{"formula": "ZnCdCl2Br2", "sg": "Cm, No. 8", "case": "+2% (100) biaxial strain", "xc": "r2SCAN+D3(BJ)", "unit cell dimension a [Å]": 12.21, "b [Å]": 3.849, "c-axis lattice parameter [Å]": 6.691, "crystal density [g/cc]": 4.420, "mean nearest-neighbor separation [Å]": 2.566, "shortest Zn nearest-neighbour distance [Å]": 2.465}
{"formula": "GdFeGa2", "sg": "Cmmm", "xc": "PBE", "average volume per atom [A^3/atom]": 19.1}
{"formula": "HCrO2", "sg": "Pnma, No. 62", "xc": "PBE", "average volume per atom [A^3/atom]": 8.3, "experimental value": "HCrO2 (Pmn21): volume = 7.82 Å³/atom (diffraction)"}
{"formula": "Eu-Cu-In-Ga compound Eu4Cu3In8Ga8", "sg": "P4/mmm, No. 123", "xc": "PBE+U", "unit cell dimension a [Å]": 6.608, "c-axis lattice parameter [Å]": 11.90}
{"formula": "Al8Te4Se3S", "sg": "P3m1, No. 156", "case": "-2.4% (0001) biaxial strain", "xc": "LDA", "computed band gap [eV]": 0.80}
{"formula": "α-quartz SiO2", "sg": "P3121", "xc": "PBEsol", "average volume per atom [A^3/atom]": 12.9, "experimental value": "volume = 12.54 Å³/atom (diffraction)"}
{"formula": "HfSTe", "case": "nanosheet, under an in-plane biaxial strain of +1%", "xc": "MS2", "remark": "doubtful: the gap is so narrow that the bands may be crossed or inverted", "computed band gap [eV]": 0.03}
{"formula": "SnSi5 (tin silicide)", "sg": "P3m1, No. 156", "xc": "GFN1-xTB (tight binding)", "K0 [GPa]": 76}
{"formula": "1T-CrTe2", "sg": "P-3m1", "xc": "PBEsol", "magnetic moment per atom [μ_B/atom]": 0.81, "experimental value": "saturation moment per atom = 0.7 μB (magnetisation)"}
{"formula": "GaLiCs2H4F2", "sg": "C2/m, No. 12", "xc": "PBEsol", "shortest H nearest-neighbour distance [Å]": 1.723, "first-shell H bond distance (max.) [Å]": 1.723}
{"formula": "BaGa2ZrO6 (barium gallium zirconium oxide)", "sg": "P4/mmm, No. 123", "xc": "PBEsol", "CBM effective mass [mₑ]": 0.61}
{"formula": "CuVI2F", "sg": "C2/m, No. 12", "xc": "r²SCAN", "largest on-site spin moment [μB]": 2.072}
{"formula": "Na-In compound NaIn", "sg": "R-3m, No. 166", "xc": "MACE-MPA-0 (machine-learned potential)", "ΔEf [eV atom⁻¹]": -0.07}
{"formula": "SiC", "sg": "P63mc, No. 186", "case": "+1.6% (0001) biaxial strain", "xc": "HSE06@PBE", "computed minimum direct energy gap [eV]": 4.099, "experimental value": "unstrained SiC (3C, F-43m): smallest direct gap = 6.0 eV (298 K)"}
{"formula": "zinc-blende AgI", "case": "starting from the zincblende phase", "xc": "HSE06", "computed minimum direct energy gap [eV]": 2.049, "experimental value": "band gap = 2.8 eV (zincblende)"}
{"formula": "ZrVSiGe", "sg": "Pmm2", "xc": "PET-OMat-S (machine-learned potential)", "ΔEf [eV atom⁻¹]": -0.40}
{"formula": "Bi2Pd", "sg": "I4/mmm", "case": "-2.4% uniaxial strain along [110]", "xc": "PBE+D3(BJ)", "softest optical mode frequency at q = 0 (negative if unstable) [cm-1]": 37.84}
{"formula": "γ′-Co4N", "case": "+2.4% [111] uniaxial strain, lateral dimensions fixed", "xc": "PBEsol", "mean nearest-neighbor separation [Å]": 1.998, "shortest N nearest-neighbour distance [Å]": 1.849, "first-shell N bond distance (max.) [Å]": 1.849}
{"formula": "Gd-Ni-Cd compound Gd2Ni2Cd", "sg": "P4/mbm, No. 127", "xc": "PBE+U", "ΔEf [eV atom⁻¹]": -0.38}
{"formula": "CaF2 (calcium fluoride)", "sg": "P42/mnm, No. 136", "case": "(001) biaxial strain, ε∥ = +3.6%, ε⊥ = 0", "xc": "HSE06@PBE", "computed band gap [eV]": 8.69, "experimental value": "unstrained CaF2 (Fm-3m): band gap = 12.5 eV"}
{"formula": "GeSb2SeTe3", "sg": "Imm2, No. 44", "xc": "PBE", "ΔEf [eV atom⁻¹]": -0.05}
{"formula": "Sn2HfZrO6", "sg": "P4/mmm", "xc": "PBE0@PBE", "computed minimum direct energy gap [eV]": 3.425}
{"formula": "rock-salt TiC", "sg": "Fm-3m", "xc": "AM05", "ΔEf [eV atom⁻¹]": -0.88, "experimental value": "formation enthalpy = -184.5 kJ/mol, or -0.9561 eV/atom (298 K)"}
{"formula": "TiO2 (titanium oxide)", "sg": "P3221, No. 154", "case": "-0.8% (0001) biaxial strain", "xc": "PBE", "computed band gap [eV]": 3.34, "experimental value": "unstrained TiO2 (anatase, I41/amd): band gap = 3.2 eV"}
{"formula": "NbTiCSi", "sg": "R3m, No. 160", "xc": "PET-OMAD-S (machine-learned potential)", "GH [GPa]": 61.80, "Hill-averaged Young's modulus [GPa]": 165.6, "elastic stiffness c11 [GPa]": 269.5, "elastic stiffness c12 [GPa]": 112.1, "elastic stiffness c13 [GPa]": 120.6, "elastic stiffness c33 [GPa]": 310.0}
{"formula": "Ba2VCrO5 (barium vanadium chromium oxide)", "sg": "Cc, No. 9", "xc": "r²SCAN", "magnetic moment per atom [μ_B/atom]": 0.00}
{"formula": "ZnPbSeTe", "sg": "Fmmm, No. 69", "case": "under 4 GPa pressure", "xc": "revPBE", "density of states N(E) averaged over approximately EF ± 0.2 eV [states/eV per atom]": 0.481}
{"formula": "Bi2Te2Se", "sg": "R3m, No. 160", "case": "uniaxial strain ∥ [1-100]: +1.6%", "xc": "PET-OMat-S+D3(BJ) (machine-learned potential)", "average volume per atom [A^3/atom]": 32.1}
{"formula": "L12 InMg3", "sg": "Pm-3m, No. 221", "xc": "PBE", "K0 [GPa]": 39}
{"formula": "In2NP", "sg": "R3m, No. 160", "xc": "PBEsol", "ΔEf [eV atom⁻¹]": 0.06}
{"formula": "HgZn3S4 (mercury zinc sulfide)", "sg": "P3m1, No. 156", "case": "-1.5% (0001) biaxial strain", "xc": "PBE", "softest optical mode frequency at q = 0 (negative if unstable) [cm-1]": 30.44}
{"formula": "CdSn3O4 (cadmium tin oxide)", "case": "nanosheet, uniaxial strain εyy = -2%, y in-plane and ⊥ shortest lattice vector", "xc": "LDA", "remark": "doubtful", "CBM effective mass [mₑ]": 2.62}